First-principles data

According to rVV10, PbTe2Zn in R3m, no. 160 (+2% (0001) biaxial strain) has an average volume per atom of 36.4 A^3/atom.
According to HLE17, RbGaP in C2/m has a CBM effective mass of 0.29 m₀.
At the r2SCANh level, GaIn3Se3Te in Pm, no. 6 (Pm configuration, 33% heteroatomic pairs) (remark: doubtful) shows a calculated Eg of 0.76 eV.
According to LAK, H2Ra2S in I4/mmm, no. 139 has a CBM effective mass of 0.39 m₀.
According to PBEsol, CHf2Se MAX phase (+1.6% (0001) biaxial strain) has a calculated Eg of 0.00 eV.
According to rev-vdW-DF2, Nb3Te2 in I4/mmm (+1.5% uniaxial strain along [110]) has a DOS within ~0.2 eV of EF of 0.521 states/eV per atom, a ΔE vs. the undeformed cell of 2.856 meV/atom and a uniaxial tensile stress (negative in compression) of 2.780 GPa.
According to r2SCAN, NbNi7 in P-6m2, no. 187 has an E_form of -0.06 eV/atom.
According to r2SCAN, Sr2CuPd3P4 in P-4m2 (+3% biaxial strain in the (001) plane, other dimensions held) has a calculated Eg of 0.00 eV.
At the r2SCAN level, Hg2Mg2S3Se in R3m, no. 160 shows an average volume per atom of 25.2 A^3/atom.
According to HSE06, CdPb4Se5 in I4/mmm, no. 139 has a calculated smallest direct gap of 1.101 eV and a median energy of optical excitations of 3.163 eV.
At the sX-LDA level, BaCu2S4Ti in I222, no. 23 shows a calculated smallest direct gap of 1.880 eV and a hole eff. mass (directional harmonic avg.) of 0.529 m₀.
According to PBEsol, Rh3Sn4 in R-3m has a DOS within ~0.2 eV of EF of 0.784 states/eV per atom.
According to r2SCAN0, AlBrS in C2/m, no. 12 has a calculated smallest direct gap of 5.479 eV.
According to HSE06+D3(BJ), SSe7Sn2Ta2 in P3m1, no. 156 (-0.8% (0001) biaxial strain) has a DOS within ~0.4 eV of EF of 0.257 states/eV per atom.
When C6H16ClN (P31c) is measured, the volume is 8.60 Å³/atom (120 K, diffraction). At the rVV10 level, C6H16ClN in P31c, no. 159 shows an average volume per atom of 8.3 A^3/atom.
According to r2SCAN, C3Re2V2 in C2/m, no. 12 has an average volume per atom of 10.2 A^3/atom.
According to WC, ScSeS in P-1 (remark: doubtful: it includes the strain energy of another functional's geometry) has an E_form of -1.55 eV/atom.
According to PBEsol+DMFT, CdNiO2 in Pmmm, no. 47 (same cell size and shape as MgNiO2) has a long-time d-shell moment in the paramagnet (maximum over sites) of 1.878 μB and a max. d-shell μ_inst of 1.908 μB.
In experiments on unstrained HfO4Si (I41/amd), the volume is 10.73 Å³/atom (diffraction). According to PBEsol, zircon-type HfO4Si (under uniaxial strain of +1.5% in the [110] direction) has an average volume per atom of 10.7 A^3/atom.
In the lab, unstrained MgO3Si (enstatite, Pbca) shows a band gap of 8.8 eV (300 K, normal-incidence specular reflectance). According to DSH, enstatite (MgO3Si) ([010]–[001] shear strain: +4.5%) has a calculated smallest direct gap of 8.795 eV.
According to PBEsol+DMFT, Cu4Ni3Ru in Cmm2, no. 35 has a long-time d-shell moment in the paramagnet (maximum over sites) of 0.448 μB, a max. d-shell μ_inst of 1.529 μB and a QP mass enhancement of 1.807.
According to PBEsol, Nb5Pt2 in I4/mmm, no. 139 has a lowest Γ-point phonon frequency excluding acoustic modes (imaginary reported as negative) of 61.63 1/cm.
At the SevenNet-0 (machine-learned potential) level, FeGe2Ti2 in P4/mbm, no. 127 shows an elastic tensor component C44 of 63.46 GPa and a Poisson's ratio (Hill) of 0.383.
At the mBJ level, AlKTe2 in P4_2/m, no. 84 (ε_biax = +3% in the (001) plane, all other strains zero) shows a hole eff. mass (directional harmonic avg.) of 1.287 m₀.